Calculated properties

In experiments on MnGeO3 (orthopyroxene (enstatite type), Pbca), the ordered moment is 4.27 μB (for Mn, 4.2 K, first Mn sublattice, neutron diffraction). Calculations on CaIrO3-type MnGeO<sub>3</sub> with HSE (remark: not the ground state) yield a largest spin moment on one atom of 4.585 μB.

Calculations on CoPbS<sub>2</sub> (space group No. 129) with HSE yield a largest spin moment on one atom of 0.995 μB.

With r²SCAN, we obtain for ScNiO3 (space group Pnma) (spins alternating (110) planes) a largest spin moment on one atom of 0.727 μB and an energy relative to the ferromagnetic start of 99.19 meV per Ni atom.

Calculations on trirutile VTa<sub>2</sub>O<sub>6</sub> (+2% biaxial strain in the (100) plane, other dimensions held) with GGA-PBEsol (remark: not the ground state) yield a largest spin moment on one atom of 2.278 μB, an energy relative to the unstrained cell of 11.46 meV/atom and a mean in-plane stress, positive in tension of 8.405 GPa.

With HSE, we obtain for MnLiKCl<sub>6</sub> (space group No. 149) a largest spin moment on one atom of 3.236 μB.

Measurements on BiNp (Fm-3m) find an ordered moment of 2.42 μB (for Np). With HSE12s, we obtain for rocksalt BiNp a largest spin moment on one atom of 3.633 μB.

Calculations on TiCuO<sub>3</sub> (space group No. 2) with r²SCAN yield a largest spin moment on one atom of 0.633 μB.

With WC, we obtain for Co<sub>2</sub>KS<sub>2</sub> (space group No. 139) (remark: doubtful: the result may owe much to the strain of another method's geometry) a largest spin moment on one atom of 1.887 μB.

With TASK, we obtain for Mg2Mn2S3Se (space group R3m) (on the lattice of Mg2Cd2S3Se) a largest spin moment on one atom of 4.581 μB.

With r²SCAN, we obtain for CoCs<sub>5</sub>SO<sub>2</sub> (space group No. 123) a largest spin moment on one atom of 1.859 μB.

With r²SCAN, we obtain for NaLi2CrF6 (space group R-3) a largest spin moment on one atom of 2.850 μB.

Calculations on Re<sub>2</sub>NiO<sub>8</sub> (space group No. 147) (spins up-up-down) with SCAN+rVV10 yield a largest spin moment on one atom of 1.700 μB and an energy relative to the parallel start of -0.003 meV per Ni atom.

With revM06, we obtain for NpCl<sub>3</sub> (space group No. 176) a largest spin moment on one atom of 3.984 μB.

Calculations on SbNiF<sub>6</sub> (space group No. 148) with HSE yield a largest spin moment on one atom of 1.732 μB.

With HSE06+D3(BJ), we obtain for OsAs<sub>6</sub>O<sub>12</sub> (space group No. 148) a largest spin moment on one atom of 1.558 μB.

Calculations on VNi<sub>2</sub>PO<sub>7</sub> (space group No. 8) (spins 120° spiral) with PBEsol+U yield a largest spin moment on one atom of 1.666 μB and an energy relative to the parallel start of 0.539 meV per Ni atom.